Benchmark for Cs2V3O8 (P4bm)

Volume: calculated: DFT (r2SCAN) 18.59 Å³/atom; r2SCAN+U 18.63 Å³/atom | expt.: 18.47 Å³/atom (294 K, diffraction)